{"compound": "lithium zinc phosphide", "space_group": "#216", "method": "PET-OMat-S (machine-learned potential)", "mean atomic volume [Å3/atom]": 16, "experimental value": "volume = 16.08 Å³/atom (diffraction)"}
{"compound": "GaAl3N4", "space_group": "#215", "system": "-3% (001) biaxial strain", "method": "DFT-PBE", "mean atomic volume [Å3/atom]": 11}
{"compound": "CrFeCl4", "space_group": "#8", "system": "-2.4% (001) biaxial strain", "method": "rev-vdW-DF2", "mean atomic volume [Å3/atom]": 20}
{"compound": "Ni3Fe", "space_group": "#59", "system": "+3% (001) biaxial strain", "method": "PET-OMat-S (machine-learned potential)", "mean atomic volume [Å3/atom]": 11, "experimental value": "unstrained Ni3Fe (Pm-3m): volume = 11.14 Å³/atom (diffraction)"}